{"compound": "W6ZnSiTe6", "space_group": "P-6", "system": "on the lattice of W6ZnSiSe6", "method": "r2SCAN", "density of states N(E) averaged over approximately EF ± 0.4 eV [states/eV per atom]": 0.348}
{"compound": "rock salt ytterbium monoxide", "method": "PET-OMat-S (machine-learned potential)", "cell volume per atom [Å3/atom]": 13.0, "experiment": "volume 14.35 Å³/atom (diffraction)"}
{"compound": "PTaC2", "space_group": "P3m1", "method": "PBE+D3(BJ)", "enthalpy of formation [eV atom⁻¹]": 0.41}
{"compound": "CsMnCl3 (cesium manganese trichloride)", "space_group": "R-3m", "system": "[1-100] axis strained uniaxially by +3%", "method": "PBEsol", "remark": "not the ground state", "cell volume per atom [Å3/atom]": 27.4, "experiment": "unstrained CsMnCl3 (R-3m): volume 27.94 Å³/atom (diffraction)"}
{"compound": "PtCu6", "space_group": "R-3m", "method": "revTPSS", "calculated band gap [eV]": 0.00}
{"compound": "thortveitite (scandium disilicate)", "space_group": "C2/m", "system": "-1% biaxial strain parallel to (001)", "method": "PBE", "distance from Sc to its farthest first-shell neighbor [Å]": 2.193, "out-of-plane strain normal to (001) [%]": 0.990}
{"compound": "Ca6Bi3Br2Cl", "space_group": "P31m", "method": "PBE+D3(BJ)", "remark": "doubtful", "harmonic mean of the directional hole effective masses [m0]": 0.651}
{"compound": "HfTiV2O8", "space_group": "C222", "system": "-0.5% biaxial strain in the (010) plane", "method": "PBEsol", "distance from Hf to its farthest first-shell neighbor [Å]": 2.113, "out-of-plane strain normal to (010) [%]": 0.770}
{"compound": "AuInO2", "space_group": "P3m1", "method": "PBE", "density of states N(E) averaged over approximately EF ± 0.2 eV [states/eV per atom]": 0.404, "average band velocity magnitude at EF [10⁵ m/s]": 2.687}
{"compound": "TiNbO4", "space_group": "I-4m2", "system": "+1.2% biaxial strain parallel to (001)", "method": "rSCAN", "density of states N(E) averaged over approximately EF ± 0.2 eV [states/eV per atom]": 0.456, "spin polarisation in the vicinity of the Fermi level [%]": 68.79, "largest local magnetic moment (spin contribution) [Bohr magnetons]": 0.440}
{"compound": "Ba2ZnN2", "space_group": "I4/mmm", "system": "-2% biaxial strain in the (100) plane", "method": "PBE0@PBE", "calculated lowest direct bandgap [eV]": 1.774}
{"compound": "Co2NiCu", "space_group": "P-6m2", "method": "r2SCAN", "density of states N(E) averaged over approximately EF ± 0.2 eV [states/eV per atom]": 0.917, "average band velocity magnitude at EF [10⁵ m/s]": 3.250, "spin polarisation in the vicinity of the Fermi level [%]": -70.03, "largest local magnetic moment (spin contribution) [Bohr magnetons]": 1.963}
{"compound": "ordered Sc0.75Al0.25N", "space_group": "P-43m", "system": "[110] axis strained uniaxially by -1.5%", "method": "r2SCAN", "remark": "without LO-TO splitting", "maximum zone-center phonon frequency (no LO-TO splitting) [cm⁻¹]": 647}
{"compound": "SrCaNb2O6", "space_group": "Fm-3m", "method": "MACE-MPA-0 (machine-learned potential)", "shear modulus (VRH average) [GPa]": 71.30, "E_VRH [GPa]": 189.2, "elastic stiffness constant C11 [GPa]": 356.4, "elastic stiffness constant C12 [GPa]": 94.08, "elastic stiffness constant C44 [GPa]": 46.24, "νH": 0.326}
{"compound": "ordered PbSe0.5Te0.5", "system": "two-dimensional crystal", "method": "rev-vdW-DF2", "EA [eV]": 3.71}
{"compound": "ScGaAlN3", "space_group": "Cmmm", "method": "PBE", "electron effective mass m* [m0]": 0.24}
{"compound": "BaHoFe2O5", "space_group": "Pmma", "method": "PBE+U", "cell volume per atom [Å3/atom]": 13.4, "experiment": "volume 12.94 Å³/atom (diffraction)"}
{"compound": "ordered HfS0.5Se1.5", "space_group": "P3m1", "method": "PBE+D3(BJ)", "cell volume per atom [Å3/atom]": 23.6}
{"compound": "Al2Ge2O7", "space_group": "C2/c", "method": "PBE", "ρ_calc [g cm⁻³]": 3.947, "mean NN distance [Å]": 1.759, "unit cell dimension a [Å]": 7.285, "unit-cell parameter b [Å]": 7.826, "c [Å]": 9.817, "lattice angle β of the conventional cell [°]": 110.6, "experiment": "a = 7.132, b = 7.741, c = 9.702 Å (diffraction structure refinement, on the paper's own axes)"}
{"compound": "1T-platinum diselenide", "space_group": "P-3m1", "method": "PBE+D3(BJ)", "density of states N(E) averaged over approximately EF ± 0.2 eV [states/eV per atom]": 0.245, "shear modulus (VRH average) [GPa]": 43.76, "E_VRH [GPa]": 108.7, "elastic stiffness constant C11 [GPa]": 192.4, "elastic stiffness constant C12 [GPa]": 61.77, "elastic stiffness constant C13 [GPa]": 42.91}
{"compound": "GeSiN2O", "space_group": "Cm", "system": "+2% biaxial strain in (001), no Poisson relaxation", "method": "HSE06@PBE", "calculated lowest direct bandgap [eV]": 4.856}
{"compound": "GeTeO4", "space_group": "Cmmm", "system": "under 15 GPa pressure", "method": "MS2", "remark": "doubtful: the gap is so narrow that the bands may be inverted", "harmonic mean of the directional hole effective masses [m0]": 0.553}
{"compound": "BaCrSb2", "space_group": "I4/mmm", "method": "PBEsol", "cell volume per atom [Å3/atom]": 28.8}
{"compound": "SnHgSTe", "space_group": "R3m", "method": "PBEsol", "ρ_calc [g cm⁻³]": 5.974, "mean NN distance [Å]": 2.721, "unit cell dimension a [Å]": 4.195, "c [Å]": 26.21, "mean bond length between the Sn site and its 4 nearest neighbours [Å]": 3.062}
{"compound": "Tm4Ni2C5", "space_group": "Pmm2", "method": "PBE", "unit cell dimension a [Å]": 3.563, "unit-cell parameter b [Å]": 11.48, "c [Å]": 3.659}
{"compound": "hexagonal cadmium telluride", "method": "PBE", "enthalpy of formation [eV atom⁻¹]": -0.46, "experiment": "CdTe (F-43m): formation enthalpy -100 kJ/mol (metal solution calorimetry)"}
{"compound": "Ta2WMoSe8", "space_group": "P3m1", "system": "+3% biaxial strain in (0001), no Poisson relaxation", "method": "PBE+D3(BJ)", "strain energy [meV per atom]": 23.44, "half-trace of the in-plane stress tensor (compression negative) [GPa]": 5.890}
{"compound": "NiAs-type aluminum arsenide", "space_group": "P6_3/mmc", "method": "PBEsol", "calculated band gap [eV]": 0.00, "experiment": "AlAs (cubic, F-43m): band gap 2.16 eV (indirect)"}
{"compound": "W2MoReS8", "space_group": "P3m1", "system": "under 8 GPa pressure", "method": "r2SCAN", "density of states N(E) averaged over approximately EF ± 0.4 eV [states/eV per atom]": 0.216}
{"compound": "ordered Sc0.5In0.5N", "space_group": "R-3m", "method": "LDA", "electron effective mass m* [m0]": 0.69}
{"compound": "luzonite-type In0.25Ga0.75N", "method": "PBE", "lowest optical phonon frequency at Γ (imaginary shown as negative) [cm⁻¹]": 145.9}
{"compound": "CuSiP2", "space_group": "I-42d", "system": "-1.2% biaxial strain parallel to (001)", "method": "PBE", "out-of-plane strain normal to (001) [%]": 1.472}